formula	space group	case	functional	remark	average volume per atom [A^3/atom]	experimental value
SrSnC	P4/nmm	-	r2SCAN+rVV10	-	22.9	-
Cs2RbTlCl4	I4/mmm	+2% uniaxial strain along [001]	PBEsol+D3(BJ)	-	36.3	-
Ca2SiF8	C2/m	-	PBEsol+D3	-	12.1	-
MnC2N2SeS	Cm	-	r2SCAN+rVV10	not the ground state	18.4	-
Mo2CrMn3	R-3m	(0001) in-plane biaxial strain of -0.5%	DFT-PBEsol	-	12.1	-
ZrSnSSe3	P3m1	under 1.5 GPa pressure	optB88-vdW	-	24.5	-
Sn3Ge5	Amm2	-	DFT-PBEsol	-	27.2	-
TiAuCl6	P-1	-	rVV10	-	23.7	-
Li2CN2	R-3m	-	PET-MAD-S 1.6 (machine-learned potential)	-	10.6	Li2CN2 (I4/mmm): volume 11.78 Å³/atom (diffraction)
K2PtSe2	Immm	-	DFT-r2SCAN	-	27.1	-
Ga3AlAs2Sb2	Pmm2	+0.8% biaxial strain in the (100) plane	DFT-HSE06	-	26.2	-
LaAg2HgSi	I4mm	-	DFT-r2SCAN	-	22.0	-
HfNi6Ga	P4/mmm	-	r2SCAN+SOC	-	11.8	-
Ta5Pt	P2/m	-	DFT-PBEsol	-	17.1	-
MgTe	F-43m	-1% uniaxial strain along [001]	DFT (LDA)	-	33.0	unstrained MgTe (P63mc): volume 32.42 Å³/atom (diffraction)
InAl3As4	I-42m	-	DFT-r2SCAN	-	24.1	-
SiSe2	Fdd2	-	DFT-PBEsol	-	29.4	SiSe2 (Ibam): volume 28.28 Å³/atom (diffraction)
BaInAu2Zn	I-4m2	-	HSE12s+SOC	-	24.9	-
BaYO2Cl	P4mm	-	PET-MAD-S 1.6+D3(BJ) (machine-learned potential)	-	22.9	-
InAl2PAs2	I-4m2	-	TM	-	23.4	-
LaPt4Zn	F-43m	-	N12	-	18.1	-
YScAlN3	P3m1	+0.8% uniaxial strain along [1-100]	DFT-PBEsol	-	11.3	-
TiTaWRu3	P3m1	-	PET-MAD-S 1.6 (machine-learned potential)	-	15.1	-
MgPb2SnSe4	P2/m	-	vdW-DF3-opt1	-	26.2	-